Experiment gives CuGa2 (P4/mmm) a = 2.83, c = 5.839 Å (θ, tetragonal). Within DFT (r2SCAN), θ-CuGa<sub>2</sub> is found to have an a of 2.816 Å and a lattice parameter c of 5.742 Å. Within r2SCAN+rVV10, the (11-20) 180° domain wall in wurtzite Al<sub>0.500</sub>Sc<sub>0.500</sub>N ({11-20} inversion domain boundary, 240 sites, one random draw of the alloy disorder) is found to have an a-axis lattice parameter (single domain) of 3.389 Å and a c (single domain) of 4.798 Å. Experiment gives Zr5SiSb3 (P63/mcm) a = 8.569, c = 5.793 Å (Mn5Si3 type, Si-filled). Within DFT (r2SCAN), hexagonal Zr<sub>5</sub>SiSb<sub>3</sub> in P6<sub>3</sub>/mcm, No. 193 is found to have an a of 8.643 Å and a lattice parameter c of 5.836 Å. As measured, VNi2 (Immm) has a = 2.559, b = 3.549, c = 7.641 Å (diffraction, on the paper's own axes). Pt2Mo-type VNi2 in Immm was studied in DFT (PBEsol), where its a equals 2.4956 Å, its lattice parameter b equals 3.5206 Å and its lattice parameter c equals 7.505 Å. wz-GaN:Zn,Ti with 16.7% Zn and 16.7% Ti as percentages of all cation sites ((0001) film, in-plane biaxial strain -2%, a single quasi-random Ga<sub>32</sub>Zn<sub>8</sub>Ti<sub>8</sub>N<sub>48</sub> configuration) was studied in DFT (PBEsol) (remark: not checked against measurements), where its lattice constant a equals 3.147 Å and its lattice constant c equals 5.261 Å. Within DFT (PBEsol), layered hexagonal (held flat) AlN with Gd on 8.33% of the cation sites (clamped to the wurtzite phase's (0001) plane at +1% biaxial strain, one quasi-random Al44Gd4N48 cell) (remark: not checked against measurements) is found to have a lattice constant a of 3.208 Å and a lattice constant c of 4.484 Å. magnesium and tantalum co-doped AlN, hexagonal BN-like polymorph with planarity enforced, 16.7% and 8.33% of cation sites respectively (fully relaxed, single Al<sub>36</sub>Mg<sub>8</sub>Ta<sub>4</sub>N<sub>48</sub> SQS) was studied in DFT (LDA) (remark: not checked against measurements), where its lattice constant a equals 3.352 Å and its lattice constant c equals 4.151 Å. Within DFT (PBEsol), layered hexagonal (held flat) Al0.67Sc0.33N with Ca on 4.17% of the cation sites and O on 4.17% of the anion sites (stress-free, one quasi-random Al30Sc16Ca2N46O2 cell) (remark: not checked against measurements) is found to have a lattice constant a of 3.452 Å and a lattice constant c of 4.324 Å.